DFT results

Within r2SCAN, ScCu2InO4 [P-3m1] (+1% biaxial strain in the (0001) plane) is found to have a calculated smallest direct gap of 1.521 eV.

Within PBE, ordered Zn$_{0.75}$Hg$_{0.25}$Te [P6$_3$mc, no. 186] is found to have a calculated smallest direct gap of 0.747 eV.

Measurements on Al0.5Ga1.5O3 (alloy, monoclinic beta, C2/m) find a band gap of 5.15 eV (film, XPS energy loss onset). Within HSE06@PBE, Ga3AlO6 [Cm] (at 10 GPa) is found to have a calculated smallest direct gap of 4.652 eV.

Within HSE06@PBE, sodium silver chloride (NaAgCl$_2$) [P3m1, no. 156] is found to have a calculated smallest direct gap of 3.491 eV.

Al1 As2 In2 P1 [Cm, no. 8] (at 2 GPa) was studied in GW (G0W0@PBEsol), where its calculated smallest direct gap equals 1.214 eV.

A sheet of InGaSeTe (+1.2% biaxial strain in its plane) was studied in PBEsol, where its calculated smallest direct gap equals 0.464 eV.

In experiments on unstrained WMoS4 (alloy, P63/mmc), the smallest direct gap is 1.92 eV (80 K, reflectance). Within revPBE, WMoS4 [P-6m2] (+2.4% uniaxial strain along [11-20]) is found to have a calculated smallest direct gap of 1.457 eV.

Measurements on InSe (P63/mmc) find a band gap of 1.34 eV (single crystal, 17 K, optical absorption edge). β-InSe [P63/mmc] was studied in HSE06, where its calculated smallest direct gap equals 1.159 eV.

Within rSCAN, Ba1 Hf1 O6 Sr1 Zr1 [P4/mmm, no. 123] is found to have a calculated smallest direct gap of 4.091 eV.

beryllium mercury oxide (Be$_3$HgO$_4$) [I-42m, no. 121] was studied in PBE, where its calculated smallest direct gap equals 1.783 eV.

Experimentally, Si (Fd-3m) has a smallest direct gap of 3.4 eV (300 K). Within HSE03, diamond cubic elemental silicon is found to have a calculated smallest direct gap of 3.149 eV.

tantalum niobium oxide (TaNbO$_5$) [P2/m, no. 10] (under +2.25% shear between [010] and [100]) was studied in PBEsol, where its calculated smallest direct gap equals 2.257 eV.

In the lab, AlSb (F-43m) shows a smallest direct gap of 2.22 eV (300 K, optical). Within rSCAN, AlSb [F-43m] is found to have a calculated smallest direct gap of 1.953 eV.

tin titanium sulfide (SnTiS$_4$) [P3m1, no. 156] (in the unit cell of SnGeS$_4$) was studied in HSE06, where its calculated smallest direct gap equals 1.394 eV.

Within PBE, lanthanum yttrium lutetium oxide (LaY$_2$LuO$_6$) [P3m1, no. 156] (under uniaxial strain of +4.5% in the [0001] direction) is found to have a calculated smallest direct gap of 4.155 eV.

B1 In1 N2 [R3m, no. 160] (at 5 GPa) was studied in r2SCAN, where its calculated smallest direct gap equals 1.155 eV.